formula, space group, case, functional, remark, result, measured
AuIn4, Ccce, -, GGA-PBEsol, -, electronic density of states near the Fermi level (within about 0.2 eV) 0.378 states/eV per atom, -
Zn3SSe2, P3m1, "neutral sulfur vacancy, 24-atom cell, μi = μi(pure element)", PET-OMat-S+D3(BJ) (machine-learned potential), -, ΔEf 3.84 eV, -
ordered Ga0.75Al0.25P, Pmm2, "neutral gallium vacancy (site 2 of 2), 32-atom cell, μi = μi(pure element)", PBE+D3(BJ), doubtful: it includes the strain energy of another functional's geometry, ΔEf 4.61 eV, -
Ag2PdSn, Pmmn, -, LDA, -, E_form -0.22 eV per atom, -
BiSb3Se3Te3, Cm, -, rev-vdW-DF2, -, E_form -0.22 eV per atom, -
Ta3Nb4VC2N6, Cm, -, GGA-PBEsol, -, E_form -1.07 eV per atom, -
Fe2AsI, P4mm, "2D slab, 1L nanosheet", PBE+rVV10L, -, net spin moment 1.28 μB/atom, -
Ruddlesden-Popper Ba2ZrO4, I4/mmm, "Sb substituting for Zr, 1 in 5", vdW-DF-cx, doubtful: it includes the strain energy of another functional's geometry, ΔE_sub 7.70 eV, -
Hf4Co7Ge6, Im-3m, "zinc at the cobalt position (6-fold site), 1 out of 14", SevenNet-0 (machine-learned potential), -, ΔE_sub 0.38 eV, -
CaCu5-type YNi5, -, -, GGA-PBEsol, -, electronic density of states near the Fermi level (within about 0.4 eV) 1.094 states/eV per atom; spin polarisation near the Fermi level -25.92 %; maximum local spin moment 0.322 μ_B, -
diamond cubic Si, Fd-3m, "Bi substituting for Si, 1 in 32", SevenNet-l3i5 (machine-learned potential), -, ΔE_sub 1.77 eV, -
Pb5S2Se2Te, R-3m, "(11-20) surface, slab thickness = 6.5 Å", GGA-PBEsol, -, specific surface energy 0.57 J m-2, -
caesium hexafluoromanganate(IV) (Cs2MnF6), Fm-3m, "neutral manganese vacancy, 36-atom cell, μi = μi(pure element)", GGA-PBEsol, -, ΔEf 14.37 eV, -
MnZnTe2, Pnnm, "(001) surface, slab thickness = 4.2 Å", LDA, -, calculated electronic band gap 0.00 eV, "bulk MnZnTe2 (alloy, F-43m): optical gap 2.0 eV (UV-vis-NIR absorption edge)"
SnO2, P3221, "(0001) surface, 6.3 Å film", MACE-MPA-0 (machine-learned potential), -, specific surface energy 0.62 J m-2, -
BiTeCl, P63mc, "neutral Bi-on-Te antisite, under -1% of biaxial strain in the (0001) plane (on the ordered crystal's own axes), 24-atom cell", PBEsol+D3, doubtful, net μ_spin per cell 0.444 μ_B; maximum local spin moment 0.192 μ_B, -